Computed values

| crystal | space group | case | functional | remark | result | expt. |
|---|---|---|---|---|---|---|
| zinc-blende tantalum nitride | - | - | PBEsol | - | ρ_calc 12.33 g/cm3; ⟨d_NN⟩ 2.043 Å; lattice parameter a 4.718 Å; average distance from the Ta site to its 4 nearest neighbors 2.043 Å | TaN (phase not stated): density 14.1 g/cm³ (X-ray density) |
| Ta2SSe3 | P3m1 | - | PBE+D3(BJ) | - | DOS near E_F (about ±0.2 eV) 0.769 states/eV per atom | - |
| InSe | F-43m | - | PET-MAD-S 1.6 (machine-learned potential) | doubtful: it includes the strain energy of another functional's geometry | relative energy vs. the R3m polymorph 369.5 meV per atom | - |
| TeSe3 | P4/mmm, No. 123 | +0.8% uniaxial strain along [001] | LDA | - | lowest q = 0 optical phonon frequency ν_opt (minus sign if imaginary) 62.90 cm⁻¹ | - |
| NbScSr2O6 | Amm2, No. 38 | - | WC | doubtful | harmonic mean of the directional hole effective masses 1.429 m_e | - |
| tetradymite-type Sb2SeTe2 | - | +2.4% uniaxial strain along [0001] | PBE+D3(BJ) | without LO-TO splitting | top zone-centre optical mode 182 cm⁻¹ | unstrained Sb2SeTe2 (rhombohedral tetradymite-type, R-3m): highest zone-centre phonon 168 cm⁻¹ (300 K, polarised micro-Raman) |
| 2H-CuGaO2 | P63/mmc | +3% biaxial strain in the (0001) plane | r²SCAN+D3(BJ) | - | volume 11 Å³ per atom | unstrained CuGaO2 (R-3m): volume 11.32 Å³/atom (diffraction) |
| zinc-blende gallium antimonide | F-43m, No. 216 | -2.4% uniaxial strain along [001] | LDA | without LO-TO splitting | top zone-centre optical mode 230 cm⁻¹ | GaSb (F-43m): highest zone-centre phonon 226 cm⁻¹ (by Raman scattering, on a bulk sample) |
| lanthanum yttrium oxide | P-3m1, No. 164 | +1.6% biaxial strain in the (0001) plane | r²SCAN+D3(BJ) | - | CBM effective mass 1.01 m_e | - |
| EuRu2GaAs | I4mm | +1.5% biaxial strain in the (001) plane | PBE | - | lattice parameter a 4.367 Å; lattice parameter c 10.02 Å; ρ_calc 8.673 g/cm3; ⟨d_NN⟩ 2.618 Å; shortest center-to-vertex distance in the Ru coordination polyhedron 2.430 Å; largest Ru–ligand distance in the first coordination shell 2.491 Å | - |
| ordered Ge0.25Si0.75 | R3m, No. 160 | - | HSE06@PBE | - | calculated E_g^dir 1.657 eV | - |
| Ni2CoLaB | Imma, No. 74 | - | PBE | - | maximum local spin moment 0.000 Bohr magnetons | - |
| InGaAlP3 | Imm2 | +3% biaxial strain in the (001) plane, other dimensions held | PET-OMAD-S (machine-learned potential) | - | strain energy per atom 19.36 meV per atom; avg. in-plane stress (+ = tension) 4.433 GPa | - |
| PbGe2C | P3m1, No. 156 | -1% biaxial strain in the (0001) plane | rev-vdW-DF2 | - | volume 20 Å³ per atom | - |
| ScTiBi2O6 | Amm2, No. 38 | - | MACE-MPA-0 (machine-learned potential) | doubtful: it relaxed to a cell whose proportions differ from the given one's by over 8%; without LO-TO splitting | top zone-centre optical mode 596 cm⁻¹ | - |
| Ni7Hf4Ge6 | Im-3m, No. 229 | - | LDA | doubtful: it includes the strain energy of another functional's geometry | formation energy per atom -0.7 eV/atom | - |